CdAgKS2 (P2/c) by r2SCAN+rVV10 -> electron effective mass 0.48 electron masses
CaCu2P2 (I4/mmm) by r2SCAN -> plasma frequency 2.84 eV, rms Fermi velocity 4.54 ×10⁵ m/s, resistivity times mean free path 30.9 ×10⁻¹⁶ Ω m², lowest plasma frequency 2.80 eV, highest plasma frequency 2.92 eV, resistivity times mean free path along best axis 26.4 ×10⁻¹⁶ Ω m²
ScY2Sb3 (C2/m) by r2SCAN+rVV10 -> reflectance (450 nm) 40 %, reflectance (550 nm) 41 %, reflectance (633 nm) 41 %, reflectance (650 nm) 42 %
dhcp Sm (P63/mmc) by r2SCAN (remark: metallic, and in good metals electrons carry most of the heat) -> bulk over shear modulus 1.77, longitudinal sound speed 2.93 km/s, transverse sound speed 1.66 km/s, mean sound speed 1.85 km/s, Debye temperature 170 K, minimum lattice thermal conductivity 0.33 W/(m K); vs experiment: Sm (R-3m): longitudinal speed of sound 2.875 km/s (293 K), transverse speed of sound 1.64 km/s; Sm (rhombohedral, R-3m): Debye temperature 166 K (mean value)
Cs2KRhC6N6 (P21/c) by r2SCAN -> quadrupole coupling size (K) 0.679 MHz, highest NQR line (K) 0.389 MHz, field gradient Vzz (Rh) -0.54 ×10²¹ V/m², field gradient's asymmetry (Rh) 0.46
Sr2MgIr2 (C2/c) by r2SCAN -> log moment slope with log volume 3.02, hydrostatic bulk modulus 60.2 GPa
FeMn3Y2Ge4 (P-4m2) by r2SCAN -> magnetic moment 0.6 μB per atom
YLa3Se6 (P21/c) by r2SCAN+rVV10 -> calculated least direct gap 2.33 eV
Pd2Ni2Ti2HfAs4 (Pm) by r2SCAN -> resistivity times mean free path along worst axis 187 ×10⁻¹⁶ Ω m²
K3HBrCl (P21/m) by r2SCAN+rVV10 -> calculated band gap 4.1 eV
Al4PtNi3 (R3) by r2SCAN -> states at Fermi level with spin-orbit coupling 0.23 per eV per atom, cohesive energy with spin-orbit coupling 4.90 eV/atom
In2Zn4Zr3 (C2/m) by r2SCAN -> electrons per atom (filled shells, Zr 4d) 3.4, band centre from the Fermi level (filled shells, Zr 4d) -1.76 eV, electrons per atom (filled shells, Zn 3d) 9.9, band centre from the Fermi level (filled shells, Zn 3d) -7.40 eV, electrons per atom (filled shells, In 5s) 1.3, band centre from the Fermi level (filled shells, In 5s) -6.39 eV